ordered Ga0.5Al0.5As (Cm, no. 8) / DFT-LDA / me* 0.08 mₑ
Li2Ni2CS (P4mm) / GGA-PBEsol / volume 12.1 Å3/atom
As2 La1 Pd2 (I4/mmm, no. 139), +1.5% (001) biaxial strain / TPSS / calculated Eg 0.00 eV; vs measured: unstrained As2 La1 Pd2 (ThCr2Si2 type, collapsed tetragonal, I4/mmm): band gap = 0 eV (a metal, no gap)
L12 Ni3Ge (Pm-3m), at 8 GPa / SCAN / average vF 1.718 10⁵ m/s
Al3 Ga1 In2 N6 (Cm, no. 8) / PBE+D4 (remark: doubtful) / mh* (harmonic average over directions) 1.152 mₑ
Bi1 Ge2 Sb1 Se5 (R3m, no. 160), -0.5% (0001) biaxial strain / rev-vdW-DF2 / unit cell dimension a 3.994 Å / cell parameter along the c axis 51.03 Å / density 6.155 g/cm3 / avg. NN distance rNN 2.764 Å / shortest Sb–X distance (X in the first shell) 2.827 Å / d_max from Sb to its first coordination shell 2.961 Å
C1 Si1 (P3m1, no. 156) / DFT-LDA / calculated Eg 0.46 eV; vs measured: C1 Si1 (6H, P63mc): band gap = 3.0 eV (300 K)
ordered Cd0.75Hg0.25S (P-43m, no. 215) / GGA-PBEsol / density 5.563 g/cm3 / avg. NN distance rNN 2.523 Å / unit cell dimension a 5.837 Å / mean distance d_avg of the 4 nearest atoms from the S site 2.527 Å
Ba2ZrSnO6 (P4/mmm), +2.4% biaxial strain in the (001) plane / mBJ / calculated Eg 3.21 eV; vs measured: unstrained BaZr0.5Sn0.5O3 (alloy, Pm-3m): band gap = 4.2 eV (UV-vis diffuse reflectance at room temperature)
Pb1 V3 (P63/mmc, no. 194), using the V3Sn cell parameters / GGA-PBEsol / average DOS within approximately ±0.2 eV of the Fermi level 1.338 states/eV per atom
Si1 Zr1 (F-43m, no. 216), under 12 GPa / MS2 / average vF 2.122 10⁵ m/s
In1 Li1 Y6 (P-6m2, no. 187), using the CaY6Li cell parameters / PET-MAD-S 1.6 (machine-learned potential) / elastic constant C44 12.16 GPa